Simulation summary

formula	symmetry	system	experiment	method	remark	average volume per atom [A^3/atom]
CuS	C2/c	-	CuS (P63/mmc): volume = 16.97 Å³/atom (diffraction)	BEEF-vdW	doubtful: it relaxed to a cell whose proportions differ from the given one's by over 8%	17.6
Mn5Ga2Ge	I-4m2	(001)-plane biaxial strain: -1%	-	hybrid DFT (HSE06)	not the ground state	16.4
Zr3NiGe2Si2	Pmm2	-	-	DFT (r2SCAN)	-	17.2
HfPd	P4/nmm	-	-	MS-PBEl	-	17.9
C7H5NO5	P-1	+0.75% biaxial strain in the (001) plane	unstrained C7H5NO5 (P-1): volume = 9.91 Å³/atom (120 K, diffraction)	rVV10	-	9.7
C6H8B2Te4	P-1	at a pressure of 1 GPa	-	HSE06+D3	-	15.5
BaSrCrNbO6	F-43m	FM ordering	-	GAM	-	13.2
C2H4N2O2	P21/c	at a pressure of 6 GPa	C2H4N2O2 (P21/c) at ambient pressure: volume = 9.30 Å³/atom (diffraction)	rVV10	-	7.4
Ca2MgRhO6	R-3	-	-	DFT (r2SCAN)	-	11.4
cubic perovskite KNbO3	-	-	KNbO3 (P4mm): volume = 12.98 Å³/atom (diffraction)	PET-MAD-S 1.6+D3(BJ) (machine-learned potential)	-	12.7
K2Li2SrP2	R-3m	-2% biaxial strain in the (0001) plane	-	DFT-PBEsol	-	28.8
Sc2MnCdC	P4/mmm	-	-	DFT (r2SCAN)	not the ground state; doubtful	15.9
W2Mo2SeTe7	P3m1	+1% uniaxial strain along [1-100]	-	r2SCAN+rVV10	-	25.3
Mg3CdZn3O7	R3m	(0001)-plane biaxial strain: -2.4%	-	DFT (r2SCAN)	-	12.0
Ba4Bi2S	I4/mmm	-	-	mBEEF	-	45.2
ordered AlAs0.8Sb0.2	I-4	uniaxial strain ∥ [001]: +2.25%	-	DFT (r2SCAN)	-	24.3